{"compound": "cubic MgPdPtTi", "space_group": "F-43m", "method": "HSE06", "compression modulus [GPa]": 156}
{"compound": "tetragonal RuTa₃W₂", "space_group": "P4/mmm", "method": "PBEsol", "room-temperature resistivity [μΩ-cm]": 10.9}
{"compound": "tetragonal Al₃As₂InP₂", "space_group": "P-4m2", "system": "+2% strain along [110], no Poisson relaxation", "method": "r2SCAN", "total energy per atom referenced to zero strain [meV/atom]": 3.317, "σ_uniaxial (tensile > 0) [GPa]": 2.333}
{"compound": "Co3Zn", "space_group": "P-6m2", "method": "MACE-MPA-0 (machine-learned potential)", "softest optical mode frequency at q = 0 (negative if unstable) [cm^-1]": 92.33}
{"compound": "monoclinic Br₆F₃LuY₂", "space_group": "C2/m", "method": "r²SCAN+D3(BJ)", "average electron effective mass [m_e]": 0.74}
{"compound": "hexagonal NbS (niobium monosulfide)", "space_group": "P-6m2", "system": "under biaxial strain of +1% in the (10-10) plane", "method": "PBEsol+DMFT", "largest long-lived d-shell local moment in the paramagnetic state [μ_B]": 0.121, "maximum instantaneous local moment of a d shell [μ_B]": 1.720, "QP mass enhancement": 1.121}
{"compound": "tetragonal SrRuO₃ (SRO)", "space_group": "I4/mcm", "system": "under biaxial strain of +0.5% in the (110) plane", "measured": "unstrained SrRuO3 (orthorhombic perovskite, Pnma): saturation moment per atom 0.32 μB (single crystal, magnetization)", "method": "TASK", "magnetic moment per atom [μB per atom]": 0.42}
{"compound": "monoclinic Al₆HfTi₃Zr₂", "space_group": "C2/m", "method": "HSE06", "computed bandgap [eV]": 0.00}